{"formula": "trigonal GaBP2", "sg": "P3m1", "xc": "PET-MAD-S 1.6 (machine-learned potential)", "shear modulus (Hill average) [GPa]": 80.83, "Young's modulus (Hill average) [GPa]": 195.5, "elastic constant C11 [GPa]": 212.5, "elastic constant C12 [GPa]": 56.00, "elastic constant C13 [GPa]": 44.28, "elastic constant C33 [GPa]": 305.4}
{"formula": "wurtzite SiGe", "sg": "P63mc", "xc": "LDA", "shear modulus (Hill average) [GPa]": 58.21, "Young's modulus (Hill average) [GPa]": 142.4, "energy relative to the R-3m structure [meV/atom]": 18.00}
{"formula": "rhombohedral MgZnSe2", "sg": "R3m", "xc": "MACE-MPA-0 (machine-learned potential)", "shear modulus (Hill average) [GPa]": 20.79, "Young's modulus (Hill average) [GPa]": 54.88, "elastic constant C11 [GPa]": 84.88, "elastic constant C12 [GPa]": 37.37, "elastic constant C13 [GPa]": 30.26, "elastic constant C33 [GPa]": 92.23}
{"formula": "marcasite-type FeSe2", "sg": "Pnnm", "xc": "PBE", "shear modulus (Hill average) [GPa]": 90.37, "Young's modulus (Hill average) [GPa]": 215.2, "Poisson's ratio (Hill average)": 0.191, "longitudinal speed of sound in a polycrystal [km/s]": 5.812, "transverse speed of sound in a polycrystal [km/s]": 3.594}
{"formula": "hexagonal ScN", "sg": "P6_3mc", "case": "in the unit cell of InN", "xc": "MACE-MPA-0+D3(BJ) (machine-learned potential)", "shear modulus (Hill average) [GPa]": 38.95, "Young's modulus (Hill average) [GPa]": 98.95, "elastic constant C11 [GPa]": 141.0, "elastic constant C12 [GPa]": 57.26, "elastic constant C13 [GPa]": 47.93, "elastic constant C33 [GPa]": 83.65}
{"formula": "trigonal Sr3MgNb2O9", "sg": "P-3m1", "xc": "SevenNet-l3i5 (machine-learned potential)", "shear modulus (Hill average) [GPa]": 64.68, "Young's modulus (Hill average) [GPa]": 167.0, "elastic constant C11 [GPa]": 226.2, "elastic constant C12 [GPa]": 90.08, "elastic constant C13 [GPa]": 82.73, "elastic constant C33 [GPa]": 233.3}
{"formula": "Zn7S4Se3", "sg": "R3m", "xc": "MACE-MPA-0 (machine-learned potential)", "shear modulus (Hill average) [GPa]": 29.03, "Young's modulus (Hill average) [GPa]": 75.56, "elastic constant C11 [GPa]": 109.8, "elastic constant C12 [GPa]": 43.29, "elastic constant C13 [GPa]": 35.57, "elastic constant C33 [GPa]": 122.7}
{"formula": "trigonal CdHg3S2Se2", "sg": "P3m1", "xc": "Stillinger-Weber (force field)", "shear modulus (Hill average) [GPa]": 24.54, "Young's modulus (Hill average) [GPa]": 64.57, "elastic constant C11 [GPa]": 92.93, "elastic constant C12 [GPa]": 42.43, "elastic constant C13 [GPa]": 39.23, "elastic constant C33 [GPa]": 98.28}
{"formula": "trigonal Hg3S2Te", "sg": "P3m1", "xc": "PET-OMat-S (machine-learned potential)", "shear modulus (Hill average) [GPa]": 12.39, "Young's modulus (Hill average) [GPa]": 33.75, "elastic constant C11 [GPa]": 61.57, "elastic constant C12 [GPa]": 29.30, "elastic constant C13 [GPa]": 28.39, "elastic constant C33 [GPa]": 73.03}
{"formula": "monoclinic In3Ga3As5Sb", "sg": "Cm", "xc": "PET-MAD-S 1.6 (machine-learned potential)", "shear modulus (Hill average) [GPa]": 30.73, "Young's modulus (Hill average) [GPa]": 77.91, "Poisson's ratio (Hill average)": 0.268, "Vickers hardness (empirical estimate) [GPa]": 4.640, "longitudinal speed of sound in a polycrystal [km/s]": 4.203, "transverse speed of sound in a polycrystal [km/s]": 2.367}
{"formula": "IrMoO5", "sg": "Amm2", "xc": "MACE-MPA-0 (machine-learned potential)", "shear modulus (Hill average) [GPa]": 49.37, "Young's modulus (Hill average) [GPa]": 133.6, "Poisson's ratio (Hill average)": 0.353, "longitudinal speed of sound in a polycrystal [km/s]": 5.817, "transverse speed of sound in a polycrystal [km/s]": 2.775, "elastic Debye temperature [K]": 389.1}
{"formula": "TiSi3C4", "sg": "P3m1", "xc": "MACE-MPA-0 (machine-learned potential)", "shear modulus (Hill average) [GPa]": 109.0, "Young's modulus (Hill average) [GPa]": 276.4, "elastic constant C11 [GPa]": 369.4, "elastic constant C12 [GPa]": 134.2, "elastic constant C13 [GPa]": 101.2, "elastic constant C33 [GPa]": 369.3}
{"formula": "rhombohedral BiInN2", "sg": "R-3m", "xc": "PET-OMat-S (machine-learned potential)", "shear modulus (Hill average) [GPa]": 58.31, "Young's modulus (Hill average) [GPa]": 155.1, "elastic constant C11 [GPa]": 228.6, "elastic constant C12 [GPa]": 104.9, "elastic constant C13 [GPa]": 115.2, "elastic constant C33 [GPa]": 246.9}
{"formula": "B4AlSb5", "sg": "Imm2", "xc": "PET-OMAD-S (machine-learned potential)", "shear modulus (Hill average) [GPa]": 54.81, "Young's modulus (Hill average) [GPa]": 135.5}
{"formula": "β-Sn3N4", "sg": "P6_3/m", "xc": "PBE+D3", "remark": "doubtful", "shear modulus (Hill average) [GPa]": 35.55, "Young's modulus (Hill average) [GPa]": 95.66, "elastic constant C11 [GPa]": 140.5, "elastic constant C12 [GPa]": 96.73, "elastic constant C13 [GPa]": 54.79, "elastic constant C33 [GPa]": 239.7, "measured": "Sn3N4 (γ, spinel, Fd-3m): shear modulus = 64 GPa (nanoindentation)"}
{"formula": "monoclinic PdNi3GeSi3", "sg": "Pm", "xc": "PET-OMat-S (machine-learned potential)", "shear modulus (Hill average) [GPa]": 55.22, "Young's modulus (Hill average) [GPa]": 147.4, "Poisson's ratio (Hill average)": 0.335, "longitudinal speed of sound in a polycrystal [km/s]": 5.679, "transverse speed of sound in a polycrystal [km/s]": 2.832, "elastic Debye temperature [K]": 399.8}
{"formula": "ilmenite-type ZnSnO3", "xc": "PBEsol", "shear modulus (Hill average) [GPa]": 44.45, "Young's modulus (Hill average) [GPa]": 122.2, "elastic constant C11 [GPa]": 293.6, "elastic constant C12 [GPa]": 150.1, "elastic constant C13 [GPa]": 99.03}
{"formula": "stishovite (SiO2)", "xc": "r2SCAN", "shear modulus (Hill average) [GPa]": 226.5, "Young's modulus (Hill average) [GPa]": 546.6, "elastic constant C11 [GPa]": 452.9, "elastic constant C12 [GPa]": 202.7, "elastic constant C13 [GPa]": 195.6, "measured": "shear modulus = 220 GPa (ultrasonic sound velocities), Young's modulus = 536.2 GPa (stishovite), C11 = 453 GPa (stishovite (rutile structure), 298 K), C12 = 211 GPa (stishovite (rutile structure), 298 K), C13 = 203 GPa (stishovite (rutile structure), 298 K)"}
{"formula": "monoclinic NbWV2O8", "sg": "P2/m", "xc": "MACE-MPA-0 (machine-learned potential)", "remark": "doubtful: it relaxed to a cell whose proportions differ from the given one's by over 8%", "shear modulus (Hill average) [GPa]": 68.22, "Young's modulus (Hill average) [GPa]": 181.2}
{"formula": "monoclinic SnPtS4", "sg": "P2/m", "xc": "SevenNet-l3i5+D3(BJ) (machine-learned potential)", "shear modulus (Hill average) [GPa]": 24.45, "Young's modulus (Hill average) [GPa]": 61.66, "Poisson's ratio (Hill average)": 0.261}
{"formula": "hexagonal TaN", "sg": "P6_3/mmc", "xc": "PET-MAD-S 1.6 (machine-learned potential)", "shear modulus (Hill average) [GPa]": 185.3, "Young's modulus (Hill average) [GPa]": 458.4, "elastic constant C11 [GPa]": 529.0, "elastic constant C12 [GPa]": 220.0, "elastic constant C13 [GPa]": 124.0, "elastic constant C33 [GPa]": 616.1, "measured": "TaN (hcp): Young's modulus = 575.6 GPa"}
{"formula": "monoclinic HfZr3Si4", "sg": "Pm", "xc": "PET-MAD-S 1.6 (machine-learned potential)", "shear modulus (Hill average) [GPa]": 90.07, "Young's modulus (Hill average) [GPa]": 220.0}
{"formula": "hexagonal Zn3HgTe4", "sg": "P6_3mc", "xc": "MACE-MPA-0 (machine-learned potential)", "shear modulus (Hill average) [GPa]": 18.45, "Young's modulus (Hill average) [GPa]": 48.39, "elastic constant C11 [GPa]": 68.96, "elastic constant C12 [GPa]": 34.19, "elastic constant C13 [GPa]": 24.72, "elastic constant C33 [GPa]": 79.86}
{"formula": "cubic Ag4I3Cl", "sg": "Pm-3m", "xc": "LDA", "remark": "doubtful", "shear modulus (Hill average) [GPa]": 14.59, "Young's modulus (Hill average) [GPa]": 40.41, "elastic constant C11 [GPa]": 88.75, "elastic constant C12 [GPa]": 43.41, "elastic constant C44 [GPa]": 10.78, "Poisson's ratio (Hill average)": 0.385}